DFT results

| Crystal | Symmetry | Theory | Volume [Å³ per atom] | measured |
|---|---|---|---|---|
| gold (Au) | Fm$\bar{3}$m | PBE+D4 | 17 | volume 16.88 Å³/atom (293 K, diffraction) |
| InGa$_3$Sb$_2$As$_2$ | Amm2 | r2SCAN | 27 | - |
| monoclinic cobalt diarsenide | - | SevenNet-l3i5 (machine-learned potential) | 16 | volume 15.42 Å³/atom (diffraction) |
| AlGa$_3$P$_4$ | P$\bar{4}$3m | LDA | 20 | - |
| Al$_2$SbP | P$\bar{4}$m2 | SevenNet-0 (machine-learned potential) | 25 | - |
| theta-Al2O3 | C2/m | PET-MAD-S 1.6 (machine-learned potential) | 9 | volume 9.37 Å³/atom (diffraction) |
| AlGa$_2$N$_3$ | Imm2 | r2SCAN | 11 | - |
| CoNiSi$_4$ | P4/mmm | MACE-MPA-0 (machine-learned potential) | 13 | - |
| In$_4$Sb$_3$As | P$\bar{4}$3m | PBE | 35 | - |
| CoPtGeSi | P2$_1$ | PET-OMat-S (machine-learned potential) | 14 | - |
| KBiS2 | R-3m | PBEsol | 27 | volume 27.18 Å³/atom (293 K, diffraction) |
| KLaTi$_2$O$_6$ | I$\bar{4}$2m | AM05 | 12 | - |